First-principles data

r²SCAN, for the best-conducting or the mean polarisation gives Ti4SiN3 (P6_3/mmc) (remark: above a zero of ε1 at 3.35 eV that is too damped to count) a lowest plasmon excitation energy (polarization-averaged or polarized along the best-conducting direction) of 14.20 eV.
HSEsol gives Cs2SnP2 (Ibam) (remark: without LO-TO splitting) a highest phonon wavenumber at q = 0 (without LO–TO splitting) of 341 cm-1.
r²SCAN+U, Reuss's bound at 300 K gives Bi2FeGaO6 (R3) a bulk modulus at room temperature (Reuss average, r2SCAN+U) of 99.7 GPa.
DFT-r2SCAN predicts that the (021) Pr2Rh2Cu surface (C2/c) has a surface energy γ of 1.16 J/m2.
DFT-r2SCAN gives Sr2Zn3In (Cm) a D_calc of 5.33 g/cm3, a formation energy with respect to competing phases of 16 meV per atom, an atomization energy per atom of 2.07 eV atom⁻¹ and a DOS at the Fermi level of 0.45 per eV per atom.
DFT-HSE06 predicts that WAs14O24 (P1) has a magnetic moment per atom of 0.00 μB/atom.
r²SCANh gives CdInAlSe4 (I-4) a theoretical bandgap of 2.48 eV.
r²SCANh predicts that Pr2Zr2O7 (Fd-3m) (remark: without LO-TO splitting) has a highest phonon wavenumber at q = 0 (without LO–TO splitting) of 755 cm-1.
DFT-r2SCAN predicts that FeIr4 (I4/m) has a maximum local magnetic moment of 3.19 Bohr magnetons, a saturation magnetic polarisation J_s of 0.00 T, a magnitude of the spin polarization at the Fermi level of 0.00 % and an energy gain of the FM state over the most stable alternative spin configuration of -24 meV per magnetic atom.
r²SCAN+rVV10 gives Bi2In2S5 (P-3m1) a magnetic moment per atom of 0.00 μB/atom.
DFT-r2SCAN predicts that Ge5Te6 (R-3) has a bulk modulus B of 23 GPa.
As measured, Au2O(SeO3)2 (Pba2) has a volume of 14.18 Å³/atom (diffraction). rev-vdW-DF2 predicts that Au2O(SeO3)2 (Pba2) has a volume of 14.8 Å³ per atom.
DFT-r2SCAN gives ZrFeSi (Pnma) a TDDFT absorption depth at 30.4 nm of 11.0 nm, a TDDFT absorption depth at 58.4 nm of 24.6 nm, a 30.4 nm reflectivity calculated with time-dependent DFT of 2.03 % and a 58.4 nm reflectivity calculated with time-dependent DFT of 9.7 %.
Boltzmann equation in r²SCAN predicts that La3ScO6 (Ia-3) (temperature: 300) has a direction-averaged lattice contribution to the thermal conductivity at room temperature from Boltzmann transport theory at the r2SCAN level of 2.63 W/(m·K), a κ_lat along the lowest-conductivity axis (T = 300 K, BTE, r²SCAN) of 2.63 W/(m·K), a ratio of maximum to minimum directional lattice thermal conductivity at room temperature from the Boltzmann transport equation with the r2SCAN functional of 1.00, an average frequency-normalised phonon broadening at room temperature at the r2SCAN level of 4.9 % and an off-diagonal share of the lattice thermal conductivity at room temperature from r2SCAN Boltzmann transport of 21.83 %.
DFT-r2SCAN predicts that IrIn5 (Pmma) has a volume of 22.8 Å³ per atom.
When GeSe (Pnma) is measured, the band gap is 1.08 eV (powder, optical reflectance). DFT-HSE06 gives α-GeSe (Pnma) a theoretical bandgap of 1.10 eV.